orthorhombic TcSb (Pnma, no. 62) by r2SCAN -> volume 18.4 Å³ per atom
monoclinic VF₄ (P2₁/c, no. 14) by r²SCAN+rVV10 -> volume 12.1 Å³ per atom; vs measured: volume 12.83 Å³/atom (diffraction)
Ba2Cu2O5 (Pbam) by r2SCAN -> volume 13.9 Å³ per atom
CoNbF6 (P-1) by r²SCAN+U -> volume 13.8 Å³ per atom
tetragonal TiBaO₂F (P4/mmm, no. 123) by PBE -> volume 13.8 Å³ per atom
tetragonal CdPt₂Sm₂ (P4/mbm, no. 127) by PBE -> volume 23.3 Å³ per atom
tetragonal InMg₄Ca₅ (P4/mmm, no. 123) by r2SCAN -> volume 30.6 Å³ per atom
EuIrZn2 (Cmcm) by r2SCAN -> volume 19.5 Å³ per atom
hexagonal MnTiP (P-62m, no. 189) by r2SCAN -> volume 12.9 Å³ per atom
hexagonal PdLi₂ (P6/mmm, no. 191) by r2SCAN -> volume 13.8 Å³ per atom; vs measured: volume 14.09 Å³/atom (diffraction)
tetragonal PtCo₂Nb (I-4m2, no. 119) by r²SCAN+rVV10 -> volume 13.4 Å³ per atom
orthorhombic MoMnMgO₄ (Imm2, no. 44) by r2SCAN -> volume 11.2 Å³ per atom
orthorhombic Gd₂S₃ (Pnma, no. 62) by HSE06 -> volume 22.2 Å³ per atom; vs measured: volume 22.06 Å³/atom (293 K, diffraction)
orthorhombic ZnPdSc (Cmcm, no. 63) by r2SCAN -> volume 17.1 Å³ per atom
tetragonal MnK₂Cl₄ (I4/mmm, no. 139) by r²SCAN+U -> volume 28.1 Å³ per atom
orthorhombic BeHCl (C222₁, no. 20) by r²SCAN+rVV10 -> volume 13.4 Å³ per atom
tetragonal BeMgC (P4/nmm, no. 129) by r²SCAN+rVV10 -> volume 9.0 Å³ per atom
rhombohedral Zr₃Sc₃N₂S₄ (R3m, no. 160) by r2SCAN -> volume 15.7 Å³ per atom
Ti2Fe3P (P63/mmc) by r2SCAN -> volume 12.7 Å³ per atom
NaBS2O8 (P1) by r2SCAN -> volume 11.4 Å³ per atom
rhombohedral FeMnLiF₆ (R3, no. 146) by HSE06 -> volume 12.3 Å³ per atom
clinohedrite (CaZnSiO₄·H₂O) by r²SCAN+rVV10 -> volume 10.6 Å³ per atom; vs measured: volume 10.56 Å³/atom (diffraction)
orthorhombic PdCs₂P₂ (Cmcm, no. 63) by r2SCAN -> volume 32.2 Å³ per atom
orthorhombic Li₂SiS₃ (Cmc2₁, no. 36) by r2SCAN -> volume 19.6 Å³ per atom
monoclinic K₂OHBr (P2₁/m, no. 11) by r2SCAN -> volume 22.9 Å³ per atom
orthorhombic RhPS (Pca2₁, no. 29) by PBE -> volume 15.3 Å³ per atom
PaPtGe (P3m1) by r2SCAN -> volume 20.1 Å³ per atom
hexagonal NiFe₃W₂ (P6₃/mmc, no. 194) by PBE -> volume 12.4 Å³ per atom
monoclinic U₅Si₄ (C2/m, no. 12) by r2SCAN -> volume 18.7 Å³ per atom
hexagonal SrKAs (P6₃/mmc, no. 194) by optB86b-vdW -> volume 29.3 Å³ per atom
tetragonal LuLiO₂ (I4₁/amd, no. 141) by HSE06 -> volume 12.0 Å³ per atom
hexagonal Al₃Ti₅Lu (P-6m2, no. 187) by r2SCAN -> volume 17.8 Å³ per atom